Computed values

SnHfS3Te (space group #156) | r²SCAN-L (remark: doubtful: it includes the strain energy of another functional's geometry) | heat of formation -0.98 eV/atom
CaAl2 (space group #166) | PET-MAD-S 1.6 (machine-learned potential) (remark: doubtful: it relaxed to a cell whose proportions differ from the given one's by over 8%) | heat of formation 0.10 eV/atom [experiment: CaAl2 (Fd-3m): formation enthalpy -100 kJ/mol]
Au2AlGaS4 (space group #23) | HSE06+D3(BJ) (remark: doubtful: it includes the strain energy of another functional's geometry) | heat of formation -0.70 eV/atom
Zr7Te (space group #225) | PBEsol | heat of formation -0.22 eV/atom
Ba2Ag2Pd2Sb3 (space group #119) | r2SCAN | heat of formation -0.70 eV/atom
Cu2PdAuSn2 (space group #129) | PBEsol | heat of formation -0.20 eV/atom
CaZrO3 (space group #140) | PBEsol | heat of formation -3.33 eV/atom [experiment: CaZrO3 (Pnma): formation enthalpy -1776 kJ/mol (powder, 298.15 K, hydrofluoric acid solution calorimetry)]
TlSe-type In0.5Ga0.5Se, initial symmetry P4/ncc | SCAN (remark: doubtful: it includes the strain energy of another functional's geometry) | heat of formation -0.57 eV/atom
Hf2Fe7 (space group C2/m) | r2SCAN (remark: doubtful: it includes the strain energy of another functional's geometry) | heat of formation -0.13 eV/atom
MgGeSbAs (space group Ama2), C2 order with 58% unlike pairs | MS2 (remark: doubtful: it includes the strain energy of another functional's geometry) | heat of formation -0.11 eV/atom
C4H12I2CuN20 (space group #104) | r²SCAN+D3(BJ) | heat of formation 0.00 eV/atom
RbTlHg2Sb2 (space group P-3m1) | PBEsol | heat of formation -0.17 eV/atom
ordered In0.5Ga1.5O3 (space group #8) | LDA (remark: doubtful: it includes the strain energy of another functional's geometry) | heat of formation -2.02 eV/atom
NbCo3Ni2 (space group #123) | WC (remark: doubtful: it includes the strain energy of another functional's geometry) | heat of formation 0.07 eV/atom
Cu2VGaO4 (space group P-6m2) | BEEF-vdW | heat of formation -1.49 eV/atom
Au3Bi (space group #59) | r²SCAN+SOC (remark: doubtful: it includes the strain energy of another functional's geometry) | heat of formation 0.09 eV/atom
SrSc2HfO6 (space group #123) | MACE-MPA-0 (machine-learned potential) | heat of formation -2.99 eV/atom
Ga2TaSbO8 (space group #65) | HSE06 | heat of formation -2.08 eV/atom
Pt3Ag (space group #25) | RPA@PBEsol (remark: doubtful: it includes the strain energy of another functional's geometry) | heat of formation 0.04 eV/atom
Cr3FeCo4 (space group #10) | r2SCAN (remark: doubtful: a missing or small moment may come from starting with too little spin, or none) | heat of formation 0.35 eV/atom
YZnIn (space group #12) | PBEsol | heat of formation -0.48 eV/atom
HfTaSi2C4 (space group #156) | HSE06 (remark: doubtful: it includes the strain energy of another functional's geometry) | heat of formation -0.07 eV/atom
EuNiGe3 (space group I4mm) | MACE-MPA-0 (machine-learned potential) | heat of formation -0.54 eV/atom
Au3PdIn2 (space group #156) | LDA (remark: doubtful: it includes the strain energy of another functional's geometry) | heat of formation -0.11 eV/atom